DFT results

compound & symmetry & case & experimental value & theory & remark & result \\
\hline
Al₂PtRu₂IrMn₂ & P4̄m2 & on the lattice of Mn2IrCo2PtAl2 & - & SevenNet-0 (machine-learned potential) & - & G_H 49.32 GPa; VRH-averaged elastic modulus E 139.8 GPa; C11 368.5 GPa; C12 209.1 GPa; C13 265.1 GPa; C33 318.8 GPa \\
Al₂In₃Sb₃As₂ & Cm & -1% biaxial strain in the (001) plane & - & HSE06 & - & cell parameter a 14.41 angstrom; cell length b 4.342 angstrom; unit-cell parameter c 10.70 angstrom; mass density 5.164 g/cc; average nearest-neighbor distance ⟨d_NN⟩ 2.578 angstrom; shortest center-to-vertex distance in the In coordination polyhedron 2.633 angstrom \\
tetragonal YNbO4 & I41/a & -1% biaxial strain in the (001) plane & - & r²SCAN & - & strain along the (001) plane normal 0.667 % \\
Y2FeAu & P4/mmm & +1.5% biaxial strain in the (001) plane, other dimensions held & - & r²SCAN & doubtful & magnetic moment 0.51 Bohr magnetons per atom \\
Au₃Co & Pm3̄m & - & - & r²SCAN & not the ground state; doubtful & near-E_F spin polarization -19.29 % \\
Mg4SSe2Te & Aem2 & - & - & PET-OMat-S (machine-learned potential) & - & B_0 44 GPa \\
CuPd₄CoW₂ & P4/mmm & - & - & r²SCAN & - & mass density 13.36 g/cc; average nearest-neighbor distance ⟨d_NN⟩ 2.696 angstrom; cell parameter a 3.813 angstrom; unit-cell parameter c 7.830 angstrom; mean bond length between the Pd site and its 12 nearest neighbours 2.720 angstrom \\
TiScNa₂Se₄ & P2/m & - & - & PBEsol+DMFT & - & highest long-lived on-site d-electron moment in the paramagnetic (PM) phase 0.910 μ_B; largest instantaneous d-electron local moment 1.518 μ_B; quasiparticle mass enhancement 2.754 \\
FeCaSrN₂ & C2/m & - & - & PBEsol & not the ground state & mass density 4.241 g/cc; average nearest-neighbor distance ⟨d_NN⟩ 2.059 angstrom; cell parameter a 11.37 angstrom; cell length b 4.973 angstrom; unit-cell parameter c 7.208 angstrom; conventional unit cell angle β 125.6 deg \\
Ga₂ZnRh₂La₃ & Imm2 & - & - & PET-OMat-S (machine-learned potential) & - & volume per atom 23.6 Å³/atom \\
Ge₄RuP₄ & P1 & -2.25% uniaxial strain along [100], other dimensions held & - & MS2 & doubtful: the k-points may have missed a band edge, or a crossing of bands & theoretical energy gap 1.52 eV \\
TaAgLi₂SeS₃ & Cc & - & - & LDA & doubtful: it includes the strain energy of another functional's geometry & total energy with respect to the Cm configuration with 100% unlike-atom pairs 145.6 meV atom⁻¹ \\
ZnAsP & P3m1 & - & - & HSE06 & - & theoretical energy gap 0.00 eV \\
AsOF & P21 & started as P21 & - & HSE06+D3(BJ) & - & theoretical minimum direct band gap 5.750 eV \\
Rb₂TeSeS₄ & P1 & -1.2% uniaxial strain along [001] & - & PBEsol & - & volume per atom 30.2 Å³/atom \\
WGe₂ & Pnma & - & - & WC & - & electronic DOS in a window of about ±0.4 eV centered on the Fermi energy 0.138 states/eV per atom \\
CaV2O6 & C2/m & -1% uniaxial strain along [010] & CaV2O6 (C2/m): a = 10.063, b = 3.674, c = 7.04 Å (powder, synchrotron X-ray diffraction, on the paper's own axes) & r²SCAN & - & cell parameter a 10.14 angstrom; cell length b 3.606 angstrom; unit-cell parameter c 7.183 angstrom; mass density 3.089 g/cc; average nearest-neighbor distance ⟨d_NN⟩ 1.779 angstrom; shortest center-to-vertex distance in the Ca coordination polyhedron 2.332 angstrom \\
C₁₀Br₂₂ & P1̄ & -1.6% biaxial strain in the (100) plane & - & HSE06+D3(BJ) & - & electronic DOS in a window of about ±0.4 eV centered on the Fermi energy 0.157 states/eV per atom; strain energy E_s 0.975 meV atom⁻¹; mean in-plane stress (negative in compression) -0.379 GPa \\
V5CrMn6 & Immm & - & - & MACE-MPA-0 (machine-learned potential) & - & ΔH_f -0.26 eV/atom \\
Sn₄CuAu₂ & C2/m & at 1 GPa & - & r²SCAN & - & volume per atom 22.2 Å³/atom \\
NiCu₅Co₄ & P2/m & - & - & PET-OMat-S (machine-learned potential) & - & G_H 56.81 GPa; VRH-averaged elastic modulus E 153.4 GPa; ν (Hill average) 0.350; longitudinal wave speed c_L in a polycrystal 5.245 km s⁻¹; aggregate shear-wave velocity V_S 2.520 km s⁻¹; θ_D from elastic constants 375.2 K \\
Sn₄Co₂Pd & C2/m & - & - & HSE06 & - & volume per atom 18.3 Å³/atom \\
Ga₂ZnBa & Cmcm & - & - & HSE12s & - & electronic DOS in a window of about ±0.2 eV centered on the Fermi energy 0.261 states/eV per atom \\
C₆H₈O₂ & C2/c & - & volume = 9.31 Å³/atom (150 K, diffraction) & PET-OMat-S+D3(BJ) (machine-learned potential) & - & volume per atom 8.8 Å³/atom \\